Simulation summary

| Crystal | Space group | Case | Theory | Volume [Å³/atom] | experimental value |
|---|---|---|---|---|---|
| cubic intermetallic RuPt | Pm-3m, cubic | - | HSE06 | 14.5 | - |
| orthorhombic intermetallic Mn2NiSn3 | Cmmm, orthorhombic | - | PET-OMat-S (machine-learned potential) | 18.5 | - |
| rhombohedral SrAsH | R3m, rhombohedral | - | vdW-DF-cx | 21.8 | - |
| trigonal Ga2AlN2P | P3m1, trigonal | P = 10 GPa | PET-OMat-S (machine-learned potential) | 13.1 | - |
| monoclinic MgVF6 (magnesium vanadium fluoride) | Cm, monoclinic | - | HSE06 | 14.0 | - |
| trigonal intermetallic BaYCu2Ga2 | P-3m1, trigonal | [1-100] axis strained uniaxially by +2.4% | r2SCAN | 23.0 | - |
| tetragonal intermetallic TaVNi12In2 | I4/mmm, tetragonal | - | PBEsol | 11.9 | - |
| delafossite LaCuO2 | R-3m, rhombohedral | under biaxial strain of +0.8% in the (10-10) plane | r²SCAN+D4 | 18.1 | unstrained LaCuO2 (R-3m): volume 18.10 Å³/atom (diffraction) |
| trigonal InBi4Se7 (indium bismuth selenide) | P-3m1, trigonal | under biaxial strain of -2% in the (0001) plane | r²SCAN+rVV10 | 27.9 | - |
| D03 Fe3Al | - | [111] axis strained uniaxially by -1.2% | PET-OMat-S (machine-learned potential) | 11.6 | - |
| HfVO4 | C2/m | +0.8% biaxial strain in the (001) plane | r2SCAN | 13.0 | - |
| orthorhombic intermetallic VFe2Pd6 | Fmmm, orthorhombic | [001] axis strained uniaxially by -3% | PET-OMat-S (machine-learned potential) | 14.3 | - |
| HgTaNi2 | P4/mmm | - | HSE06 | 14.9 | - |
| Ti2Al3Ir3 | R-3m | - | PET-OMat-S (machine-learned potential) | 15.0 | - |
| rhombohedral AgAlSe2 (silver aluminum selenide) | R3m, rhombohedral | - | SevenNet-0 (machine-learned potential) | 25.9 | AgAlSe2 (I-42d): volume 23.83 Å³/atom (diffraction) |
| orthorhombic WAlO4 (tungsten aluminum oxide) | Immm, orthorhombic | P = 10 GPa | PET-MAD-S 1.6 (machine-learned potential) | 9.7 | WAlO4 (C2/m) at ambient pressure: volume 9.78 Å³/atom (diffraction) |
| Mn4Fe3Ni | I4/mmm | - | MACE-MPA-0 (machine-learned potential) | 11.6 | - |
| monoclinic In5GaSe6 (indium gallium selenide) | Cm, monoclinic | under biaxial strain of +2% in the (001) plane | r²SCAN+D3(BJ) | 29.4 | - |
| tetragonal CaHfN2 (calcium hafnium nitride) | I4_1/amd, tetragonal | - | PBEsol | 12.6 | - |
| rhombohedral Ga6AlP6As | R3m, rhombohedral | P = 3 GPa | SevenNet-0+D3(BJ) (machine-learned potential) | 19.8 | - |
| C15 CaPd2 | Fd-3m | - | MACE-MPA-0 (machine-learned potential) | 19.4 | - |
| ZrScGa4 | P6/mmm | - | r2SCAN | 17.4 | - |
| trigonal Si6C5Sn | P3m1, trigonal | - | GFN1-xTB (tight binding) | 13.7 | - |
| trigonal ordered Cd0.5Zn0.5Te | P3m1, trigonal | - | LDA | 30.5 | - |